Calculated properties

At the revPBE level, monoclinic GeSi₂N₄ (space group No. 11) (-1.6% uniaxial strain along [010]) shows a calculated minimum direct band gap of 3.996 eV.

At the HSE06@PBE level, trigonal Al₃P₂As (space group No. 156) (-1.2% uniaxial strain along [0001]) shows a calculated minimum direct band gap of 3.106 eV.

At the PBE0@PBE level, monoclinic Li₅HfP₃ (space group No. 15) (-2.4% biaxial strain in the (001) plane, other dimensions held) shows a calculated minimum direct band gap of 2.580 eV.

According to PBE0@PBE, monoclinic ordered Ge₁.₅Sn₁.₅N₄ (space group No. 6) has a calculated minimum direct band gap of 2.675 eV.

According to r2SCAN+D3(BJ), tetragonal BaCuSF (space group No. 129) (on the lattice of BaCuSeF) has a calculated minimum direct band gap of 1.832 eV. Measurements on unstrained BaCuSF (P4/nmm) find an optical gap of 3.2 eV (at about 300 K).

According to HSE06, orthorhombic CsPbClI₂ (space group No. 47) has a calculated minimum direct band gap of 3.091 eV.

At the HSE06@PBE level, rhombohedral ordered In₀.₅Ga₁.₅O₃ (space group No. 146) (+2.4% uniaxial strain along [0001]) shows a calculated minimum direct band gap of 3.381 eV. Measurements on In0.5Ga1.5O3 (alloy, monoclinic beta-Ga2O3 type (dominant), C2/m) find a band gap of 4.55 eV (film).

According to PBE, CdZnS2 (space group P3m1) has a calculated minimum direct band gap of 1.319 eV.